DFT results

Q: What does DFT (LDA) give for the (11-20) surface of MgCd3Te4 (space group R3m) (11.5 Å film) (remark: doubtful: it includes the strain energy of another functional's geometry)?
A: The surface energy is 0.4 J/m2.

Task: estimate the DFT (LDA) result for a nanosheet of Ge2SSe.
Answer: electron affinity 3.7 eV

Q: What does DFT-PBEsol give for Al8As7P (space group P3m1, no. 156)?
A: The mean electron effective mass is 0.30 m_e.

Task: estimate the DFT-PBE result for P substituting for Si in 3C-SiC (space group F-43m) (1 in 27) (remark: doubtful).
Answer: net spin moment of the cell 0.296 μB and largest spin moment on one atom 0.003 μB

Q: What does DFT (LDA) give for a nanosheet of TiSeTe (space group R3m, no. 160) (2L)?
A: The work function is 5.6 eV.

Task: estimate the DFT-PBE result for SnGeSTe (space group Cm, no. 8).
Answer: formation energy -0.2 eV/atom

Task: estimate the DFT-PBE result for intermetallic Pt5InPb (space group P4/mmm, no. 123).
Answer: lattice constant a 4.020 Å and lattice constant c 8.057 Å

Q: What does DFT-r2SCAN give for GaAlAs2 (space group P3m1)?
A: The lattice constant a is 4.000 Å, the lattice constant c is 6.589 Å, the density is 4.483 g/cm³, the mean distance to the nearest neighbour is 2.454 Å and the shortest distance between two atoms is 2.450 Å.

Q: What does DFT-PBEsol give for Ni-site Au (Au_Ni) in intermetallic FeCoPdNi (space group Pmmm, no. 47) (doped with 25% gold)?
A: The lattice constant a is 3.626 Å, the lattice constant b is 3.634 Å, the lattice constant c is 3.718 Å, the mean distance from the doped site to its 12 nearest neighbours is 2.650 Å and the change in volume per atom is 3.830 %.

Task: estimate the DFT-HSE06 result for a neutral missing Bi atom (V_Bi) (3-fold site) in LaBi2FeO6 (lanthanum bismuth iron oxide) (space group R3, no. 146) (simulation box of 30 atoms).
Answer: calculated gap between filled and empty levels 0.412 eV, net spin moment of the cell 6 μB and largest spin moment on one atom 2.757 μB

Q: What does mBJ give for ferroelectric LiTaO3 (space group R3c)?
A: The calculated widest gap near the Fermi level is 4.968 eV and the calculated gap between filled and empty levels is 4.968 eV.
In experiments on it, the band gap is 4.5 eV (UV absorption edge).

Q: What does DFT-PBEsol give for the (11-20) face of Mg2Zn3S5 (magnesium zinc sulfide) (space group R3m, no. 160) (7.7 Å thick film)?
A: The mean distance to the nearest neighbour is 2.302 Å, the distance between the film's outermost nuclei is 6.342 Å and the shortest distance between two atoms is 2.233 Å.

Q: What does MACE-MPA-0 (machine-learned potential) give for a neutral missing Nb atom (V_Nb) (next to 6 Se) in NbSSe (space group P-6m2, no. 187) (24-atom host supercell, chemical potentials taken from the elemental phases) (remark: doubtful: it includes the strain energy of another functional's geometry)?
A: The formation energy is 4.3 eV.

Q: What does DFT (LDA) give for Bi-site Sb (Sb_Bi) in Al2Bi2Cu2S3Cl8 (space group P63/m, no. 176) (site fraction 1/4) (remark: doubtful: it includes the strain energy of another functional's geometry)?
A: The substitution energy is 0.3 eV.

Task: estimate the DFT-PBE result for the (100) surface of Nb2AsP (space group Imm2) (6.7 Å film) (remark: doubtful: it includes the strain energy of another functional's geometry).
Answer: surface energy 2.3 J/m2

Q: What does DFT-PBEsol give for NbV3Se8 (space group C2/m)?
A: The density of states within about 0.4 eV of the Fermi level is 0.580 states/eV per atom, the spin polarisation near the Fermi level is 30.33 % and the largest spin moment on one atom is 1.143 μB.

Task: estimate the HSE06@PBE result for Cd3Se2S (space group Cmc21, no. 36).
Answer: calculated band gap 1.6 eV

Q: What does optB86b-vdW give for orthorhombic palladium monogermanide?
A: The density of states within about 0.4 eV of the Fermi level is 0.280 states/eV per atom.

Q: What does optB88-vdW give for a (100) slab of ZnSrPF (approximately 8 Å thick, with Mg on the outermost Zn sites)?
A: The electron affinity is 3.0 eV.

Task: estimate the DFT-PBEsol result for a neutral Ge vacancy (site 4 of 5) in SiGe5N8 (space group Pm) (28-atom cell) (remark: doubtful).
Answer: largest spin moment on one atom 0.620 μB

Q: What does DFT-PBEsol give for a neutral Cu interstitial in CsRbPdCl6 (space group F-43m) (36-atom cell, from the pure elements)?
A: The formation energy is -0.3 eV.

Task: estimate the PBE+D3(BJ) result for NiTiCl6 (nickel titanium chloride) (space group R3, no. 146) (remark: doubtful).
Answer: hole mass (harmonic mean over directions) 3.673 m_e

Q: What does DFT-PBEsol give for the (100) face of HfVO4 (hafnium vanadium oxide) (space group P-421m, no. 113) (9.3 Å thick film)?
A: The calculated band gap is 0.0 eV.

Task: estimate the DFT-PBEsol result for the (11-20) face of MgHgSe2 (magnesium mercury selenide) (space group R3m, no. 160) (6.4 Å thick film).
Answer: electron affinity 4.2 eV